DFT-r2SCAN gives YPt2B2C (space group I4/mmm) a formation energy of -0.70 eV per atom. r2SCAN+rVV10 gives orthorhombic ZrPt(110) surface (space group Pmma, orthorhombic) a surface energy of 1.81 J/m². Measurements on ZnCo2O4 (Fd-3m) find a band gap of 1.3 eV (film, x-ray photoemission and absorption with optical spectroscopy). r2SCAN+U gives cubic zinc cobaltite (space group Fd$\bar{3}$m, cubic) a theoretical band gap of 2.62 eV. DFT-r2SCAN gives orthorhombic BaZn$_2$O$_3$ (space group Immm, orthorhombic) a formation energy of -2.03 eV per atom.